Computed values

crystal  space group  case  functional  remark  result  measured
H2MnO2  C2/m, monoclinic  -3% biaxial strain in (001), no Poisson relaxation  vdW-DF-C09  -  largest local magnetic moment (spin contribution) 4.428 μB; strain energy per atom 10.17 meV atom⁻¹; mean in-plane stress σ∥ (positive = tensile) -6.922 GPa  unstrained H2MnO2 (P-3m1): ordered moment 4.95 μB (for Mn, at a low temperature)
Ba2YInAg2S2Se4  C2/m, monoclinic  -  HSE06 hybrid DFT  -  me* 0.24 mₑ  -
BaFeNiP2O8  R3, rhombohedral  -  r2SCAN meta-GGA  -  D(E) averaged from about 0.4 eV below to about 0.4 eV above EF 0.346 states/eV per atom; near-EF spin polarization -100 %; largest local magnetic moment (spin contribution) 3.677 μB  -
CoPt6Mn5  Cmmm, orthorhombic  -  r2SCAN meta-GGA  -  net magnetic moment μ 1.99 μB per atom  -
Ru2Pd3Pt3  C222, orthorhombic  -  HISS  -  D(E) averaged from about 0.2 eV below to about 0.2 eV above EF 0.534 states/eV per atom  -
Hf3Al  Pm-3n, cubic  -  DFT (PBEsol)  without LO-TO splitting  highest optical phonon frequency at Γ 251 cm-1  -
Ga3B5N5As3  P3m1, trigonal  -  rev-vdW-DF2  -  cell volume per atom 11.7 Å3/atom  -
Fe3Pt12Al  P4/mmm, tetragonal  biaxially strained by +2.25% in the (001) plane  HISS  -  calculated energy gap 0.00 eV  -
Rb2GeBr4  I4/mmm  -  r2SCAN meta-GGA  -  incompressibility 18 GPa  -
V2FeCo3  C2, monoclinic  biaxially strained by +3% in the (001) plane  r2SCAN meta-GGA  doubtful  net magnetic moment μ 0.88 μB per atom  -
Ti4Fe2IrRh  P4/mmm, tetragonal  -  r2SCAN meta-GGA  -  net magnetic moment μ 0.20 μB per atom  -
Zn2Hf2GeO8  C2/m  -  MACE-MPA-0+D3(BJ) (machine-learned potential)  -  cell volume per atom 12.3 Å3/atom  -
CdPb3S2SeTe  I4mm, tetragonal  lattice parameters set to MgPb3S2SeTe values  HSE06 hybrid DFT  -  calculated minimum vertical band gap 1.001 eV  -
SbSe2  C2/m, monoclinic  biaxially strained by +2% in the (001) plane  HSE06+D3  -  maximum distance from Sb to its first-shell neighbors 2.895 Å; strain perpendicular to the (001) plane -1.044 %  -
Na2ZnCdAs2  P-4m2  -  M11-L  -  me* 0.12 mₑ  -
CrF6 (chromium hexafluoride)  R-3, rhombohedral  biaxially strained by -0.75% in the (11-20) plane  HSE06 hybrid DFT  -  calculated minimum vertical band gap 3.450 eV  -